Calculated properties

- Ag<sub>5</sub>PO<sub>4</sub>Se (P4/nmm, No. 129): r2SCAN energy separation between the two highest valence bands 0.00 eV
- tungsten ditelluride (R3m, No. 160): r2SCAN r2SCAN gap without SOC 1.08 eV [measured: WTe2 (1T' monolayer, Pmn21): band gap = 0.06 eV (monolayer, film, ARPES)]